DFT results

At the DFT (PBEsol) level, half-Heusler yttrium platinum bismuth (-4.5% biaxial strain in the (111) plane, other dimensions held) shows a calculated Eg of 0.00 eV. According to PBE0, trigonal Ga3PAs2 [#156] has a calculated Eg of 2.08 eV. At the AM05 level, rhombohedral K4AlTaCl12 [#166] (+0.8% biaxial strain in the (10-10) plane) shows a calculated Eg of 1.17 eV. According to rSCAN, SnSeTe [P3m1] has a calculated Eg of 0.00 eV. According to rSCAN, tetragonal ordered Sc0.5Al0.5N [#123] (+1% biaxial strain in the (001) plane) has a calculated Eg of 1.21 eV. According to HSE06 hybrid DFT, hexagonal dirubidium telluride [#194] (at 4.5 GPa) has a calculated Eg of 3.04 eV. Measurements on Rb2Te (phase not stated) at ambient pressure find a band gap of 3.3 eV. At the PBE0 level, Sc2Ti2O7 [Fd-3m] shows a calculated Eg of 4.66 eV. At the HSE06 hybrid DFT level, trigonal Bi2SbTe3 [#156] (remark: doubtful: the gap is so narrow that the bands may be crossed or inverted) shows a calculated Eg of 0.06 eV. According to revPBE, HfP2S6 [Fdd2] has a calculated Eg of 2.29 eV. At the optB88-vdW level, hexagonal Na6GeTe [#187] shows a calculated Eg of 0.00 eV. According to PBEsol+U, tetragonal Pb3Ti2SnO9 [#123] (at 6 GPa) has a calculated Eg of 2.05 eV. At the HSE06 hybrid DFT level, tetragonal BaCaSn2O6 [#123] shows a calculated Eg of 2.57 eV. At the DFT (PBE) level, LaGa2N3 [P-3m1] (remark: doubtful: so small a gap may close between the k-points) shows a calculated Eg of 0.02 eV. According to PBE+D3(BJ), rhombohedral BiSb3SeTe5 [#160] (+0.75% uniaxial strain along [001]) has a calculated Eg of 0.17 eV. At the GW (G0W0@PBE) level, trigonal GaAlInN3 [#156] shows a calculated Eg of 2.31 eV. According to r2SCANh, trigonal InBN2 [#156] has a calculated Eg of 1.71 eV. At the DFT (PBE) level, TiZrGeSi3 [C222] shows a calculated Eg of 0.00 eV. According to DFT-LDA, orthorhombic Ge2ZrTiO6 [#38] has a calculated Eg of 2.37 eV. At the DFT (PBEsol) level, Ga2BP3 [P3m1] shows a calculated Eg of 0.73 eV. At the DFT (PBE) level, tetragonal Sr2PtTeO6 [#87] (+0.75% biaxial strain in the (100) plane) (remark: doubtful: the gap is so narrow that the bands may be crossed or inverted) shows a calculated Eg of 0.10 eV. At the DFT (PBEsol) level, TlCl [Cmcm] (+1% biaxial strain in the (100) plane) shows a calculated Eg of 2.16 eV. Experimentally, unstrained TlCl (Pm-3m) has a band gap of 3.2 eV (single crystal, luminescence excitation spectra). At the PBE+D3(BJ) level, tetragonal Sr2AgGaO4 [#123] shows a calculated Eg of 1.35 eV. At the HSE06 hybrid DFT level, rhombohedral CdMgSn2O6 [#146] (-1.2% biaxial strain in the (11-20) plane) shows a calculated Eg of 3.22 eV. According to HSE06@PBE, trigonal ordered GaSe0.25S0.75 [#156] has a calculated Eg of 2.11 eV.